KAlGe (P4/nmm): calculated and measured properties

Lattice constant c
- calculated, r2SCAN meta-GGA: 8.291 Å
- experiment: 8.271 Å (anti-PbFCl type, tetragonal, single crystal, 296 K, single-crystal synchrotron XRD)

Lattice constant a
- calculated, r2SCAN meta-GGA: 4.289 Å
- experiment: 4.298 Å (anti-PbFCl type, tetragonal, single crystal, 296 K, single-crystal synchrotron XRD)